DFT results

Within PBEsol, D022 VPt3 (I4/mmm) is found to have a volume of 14.4 Å³ per atom. When VPt3 (I4/mmm) is measured, the volume is 14.58 Å³/atom (diffraction). Within PET-OMat-S (machine-learned potential), LaLuMg2 (No. 225) is found to have a volume of 28.5 Å³ per atom. BNi2 (No. 194) was studied in MACE-MPA-0 (machine-learned potential), where its volume equals 9.2 Å³ per atom. Experiment gives BNi2 (I4/mcm) a volume of 8.82 Å³/atom (diffraction). Within MACE-MPA-0 (machine-learned potential), Ga3O14Si2TaZn3 (No. 150) is found to have a volume of 11.6 Å³ per atom. Ga8RuU2 (No. 123) (+1.6% uniaxial deformation along [001]) was studied in HSE06 (remark: not the ground state; doubtful), where its volume equals 19.0 Å³ per atom. In experiments on unstrained Ga8RuU2 (P4/mmm), the volume is 18.53 Å³/atom (diffraction). Within r2SCAN, C5Nb2Si3 (No. 119) ((001) biaxial strain, ε = -3.6%) is found to have a volume of 11.4 Å³ per atom. CoLiPbZr (No. 129) was studied in PBEsol, where its volume equals 16.5 Å³ per atom. Within r2SCAN+D3(BJ)-ATM, C10H8Cl2AgI2N2 (No. 2) is found to have a volume of 13.8 Å³ per atom. Within PBEsol, ordered Hg0.2Zn0.8S0.4Se0.6 (No. 160) is found to have a volume of 22.3 Å³ per atom. Sr4CaZn (P4/mmm) was studied in r2SCAN+D3(BJ), where its volume equals 43.5 Å³ per atom. O4TiV (No. 12) was studied in CHGNet 0.3.0 (machine-learned potential), where its volume equals 12.2 Å³ per atom. Within CHGNet 0.3.0 (machine-learned potential), chalcopyrite AgInS2 (No. 122) (-0.5% uniaxial deformation along [110]) is found to have a volume of 25.2 Å³ per atom. Experimentally, unstrained AgInS2 (I-42d) has a volume of 24.16 Å³/atom (diffraction).